First-principles data

orthorhombic SiC (Amm2), neutral Si monovacancy (V_{Si}) (next to 3 C), (001) biaxial strain ε = +3% (indexed on the ordered crystal's axes), 32 atoms per cell
functional: GGA-PBE
theoretical gap between filled and empty levels: 0.000 eV

Bi8O8TeSe3 (C2/m)
functional: r2SCAN+D4
volume: 18.8 Å³ per atom

cubic CuIrBeLi (110) surface (F-43m), 3.9 Å thick
functional: r²SCAN
remark: doubtful
density of states within about 0.2 eV of the Fermi level: 0.339 states/eV per atom

monoclinic ordered TaAs0.5P0.5 (Pc)
functional: HSE
remark: doubtful: it includes the strain energy of another functional's geometry
energy of mixing from TaAs and TaP in the I41md structure: 19.89 meV/atom

rhombohedral Ni2PtCo2 (11-20) surface (R3m), 3.9 Å thick
functional: r²SCAN
remark: doubtful: it includes the strain energy of another functional's geometry
surface energy: 2.19 J/m²

ordered CrI0.5Cl2.5, 2D sheet
functional: GGA-PBE
remark: doubtful
electron affinity: 5.06 eV

monoclinic Al3Zn2 (001) surface (C2/m), 17.9 Å thick
functional: GGA-PBEsol
density of states within about 0.2 eV of the Fermi level: 0.343 states/eV per atom

WSSe, neutral S vacancy in a sheet, 36-atom cell, from the pure elements
functional: GGA-PBE
remark: doubtful: it includes the strain energy of another functional's geometry
defect formation energy: 3.20 eV

tetragonal AlIn2As3 (100) surface (I-4m2), 6.3 Å thick
functional: GGA-PBEsol
electron affinity: 4.77 eV

orthorhombic NiTiSi2 (Pmmm), biaxial ε_∥ = +1.5% on (010) ≡ {110}_tet
functional: LDA (VWN)
density of states within about 0.4 eV of the Fermi level: 0.522 states/eV per atom

Li2ZnGeO4 (C2/m)
functional: PBE+D3
mean electron mass: 0.40 electron masses

trigonal SnCd2S3 (P-3m1), neutral Cd antisite on the Sn site (Cd_{Sn}), supercell size: 24 atoms, reference: pure elements
functional: GGA-PBEsol
defect formation energy: -0.28 eV

L12-ordered PdFe3 (111) surface, 6.4 Å thick
functional: vdW-DF
net moment: 2.18 μB per atom

monoclinic ordered Ga0.75Al0.25As (010) surface (Cm), 4.1 Å thick
functional: HSE06@PBE
theoretical smallest direct gap: 2.425 eV
experiment: Ga0.75Al0.25As (alloy, F-43m): band gap = 1.81 eV (film, 300 K, direct, reflectivity)

tetragonal SnCuO2 (P4mm), 2D sheet, 3-layer-thick film
functional: PBE+D3(BJ)
remark: doubtful
cleavage energy: 0.44 J/m²

rhombohedral Zn2AsBr (R3m), 2D sheet, 1L
functional: PBE+D3(BJ)
electron affinity: 4.05 eV

beta-NaBH4 (001) surface (P4_2/nmc), 11.6 Å thick
functional: r²SCAN
ionization potential: 7.10 eV

trigonal ordered Ga0.5Al0.5Te (P3m1), 2D sheet, 2-layer-thick film
functional: r2SCAN+D3(BJ)
electron affinity: 3.72 eV

Cu2Al3, (0001) film, about 10 Å thick, with Sn for the outermost Al
functional: GGA-PBEsol
theoretical band gap: 0.00 eV

MnP-type NiSi (100) surface, 7.6 Å thick
functional: GGA-PBEsol
density of states at the Fermi level: 0.571 states/eV per atom

tetragonal SnCdTl2Te4 (I-42m)
functional: SevenNet-0 (machine-learned potential)
energy of formation: -0.34 eV per atom

orthorhombic Ta2O5 (010) surface (Cmmm), 19.7 Å thick
functional: PBE0@PBE
electron affinity: 3.77 eV
experiment: Ta2O5 (phase not stated): electron affinity = 3.3 eV

orthorhombic ZrSc2BaO6 (Pmc2_1)
functional: DFT-LDA
mean electron mass: 1.39 electron masses

monoclinic ordered ZnZr0.5Ti0.5O3 (C2/m)
functional: GGA-PBEsol
volume: 12.4 Å³ per atom

AlSb, (11-20) film, about 11 Å thick
functional: HSE
electron affinity: 3.72 eV

zinc-blende BAs (110) surface, 11.8 Å thick
functional: LAK
electron affinity: 4.76 eV

milotaite (PdSbSe), (001) facet, 12.6 Å thick
functional: r2SCAN+rVV10
work function: 4.87 eV

orthorhombic HgCdMgTe3 (C222)
functional: r²SCAN
density: 5.723 g/cm³
mean distance to the nearest neighbour: 2.818 Å
lattice constant a: 6.546 Å
lattice constant b: 19.52 Å
lattice constant c: 6.541 Å
mean distance from Hg to its 4 nearest neighbours: 2.850 Å

Zn2SiO4 (Pbam), (010) surface, 14.0 Å film
functional: DFT-LDA
theoretical band gap: 2.25 eV
experiment: bulk Zn2SiO4 (willemite, R-3): band gap = 5.4 eV

2H-WS2 (P63/mmc), neutral S-on-W antisite, 24-atom cell
functional: HSE
remark: doubtful: the k-points may have missed a band edge, or a crossing of bands
theoretical gap between filled and empty levels: 0.578 eV

Heusler InNi2Mn
functional: GGA-PBEsol
density of states within about 0.4 eV of the Fermi level: 0.700 states/eV per atom
spin polarisation near the Fermi level: -28.42 %
largest spin moment on one atom: 3.578 μB
experiment: ordered moment = 3.7 μB (for Mn, 15 K, XMCD)

tetragonal SnZrO4 (001) surface (I4_1/amd), 5.2 Å thick
functional: rigid-ion Morse (force field)
surface energy: 3.15 J/m²